First-principles data

La2YAl3O9 (Cmmm), -1.6% biaxial strain in the (001) plane / MACE-MPA-0 (machine-learned potential) / strain-induced change in total energy 6.692 meV per atom / ⟨σ$_∥$⟩ (tension positive) -6.336 GPa
CuGaSe$_2$ (No. 194), (0001) plane strained biaxially by +1.5% / DFT (PBEsol) / unit-cell edge length a 3.846 angstrom / c 14.40 angstrom / density 5.242 g/cm3 / avg. NN distance r$_{NN}$ 2.334 angstrom / shortest Ga nearest-neighbour distance 2.602 angstrom / longest Ga bond length in the first coordination shell 2.602 angstrom; vs experimental value: unstrained CuGaSe2 (chalcopyrite, I-42d): density 5.45 g/cm³
Zn$_2$GeHfO$_6$ (No. 146), (0001) plane strained biaxially by +1.6% / AM05 / strain-induced change in total energy 6.119 meV per atom / ⟨σ$_∥$⟩ (tension positive) 6.024 GPa
LaIn$_3$ (No. 221) / DFT (PBE) / electronic density of states near the Fermi level (within about 0.2 eV) 0.526 states/eV per atom / polycrystalline shear modulus in the Voigt-Reuss-Hill approximation 27.79 GPa / aggregate Young's modulus Y (VRH) 70.32 GPa / C11 82.98 GPa / C12 33.36 GPa / C44 29.98 GPa
CdSbBiS (P4/nmm), at 3 GPa / DFT-LDA / V/N 23.3 Å^3/atom
MnFe2Pt2Ni7 (Pmmm), -1% uniaxial strain along [001] / DFT (PBE) / unit-cell edge length a 3.661 angstrom / unit-cell edge length b 3.677 angstrom / c 10.78 angstrom / density 11.07 g/cm3 / avg. NN distance r$_{NN}$ 2.537 angstrom / shortest Ni nearest-neighbour distance 2.491 angstrom
TaWMo (Fmm2), +3% biaxial strain in the (001) plane / DFT (PBE) / longest W bond length in the first coordination shell 2.884 angstrom / strain perpendicular to the (001) plane -2.695 %
ordered PbS$_{0.5}$Te$_{0.5}$ (No. 6) / DFT-LDA / direction-averaged hole mass m$_h$ (harmonic mean) 0.163 mₑ
ordered Sn$_{0.25}$Si$_{0.75}$O$_2$ (No. 156) / revTPSS / direction-averaged hole mass m$_h$ (harmonic mean) 2.101 mₑ
LuAl$_3$O$_6$ (No. 146) / DFT (PBE) / C13 91.37 GPa / C33 299.7 GPa / C44 94.51 GPa / Voigt-Reuss-Hill Poisson ratio ν$_{VRH}$ 0.273 / polycrystalline longitudinal sound velocity 7.351 km s⁻¹ / transverse sound velocity v$_t$ of the polycrystalline aggregate 4.105 km s⁻¹
Zr2S3Te (P3m1) / vdW-DF-C09 / V/N 23.9 Å^3/atom
WSeS (P-6m2), -2.25% uniaxial strain along [11-20] / DFT (PBE) (remark: doubtful) / electron effective mass m* 0.54 mₑ
wurtzite AlN (P63mc), +1% biaxial strain in the (0001) plane / MEAM (force field) / V/N 10.5 Å^3/atom; vs experimental value: unstrained AlN (P63mc): volume 10.43 Å³/atom (diffraction)
Ca$_2$CrNiO$_6$ (No. 123) / DFT (PBEsol) / electronic density of states near the Fermi level (within about 0.2 eV) 0.453 states/eV per atom / spin polarization near the Fermi level 61.50 %
ordered WS$_{0.5}$Se$_{1.5}$ (No. 164) / r²SCAN+D3(BJ) / density 8.868 g/cm3 / avg. NN distance r$_{NN}$ 2.490 angstrom / unit-cell edge length a 3.265 angstrom / c 25.82 angstrom / avg. NN distance at the W site (6 neighbors) 2.499 angstrom
Mg$_2$CdHg$_3$O$_6$ (No. 146), (0001) plane strained biaxially by +2% / CHGNet 0.3.0 (machine-learned potential) / strain-induced change in total energy 4.169 meV per atom / ⟨σ$_∥$⟩ (tension positive) 2.105 GPa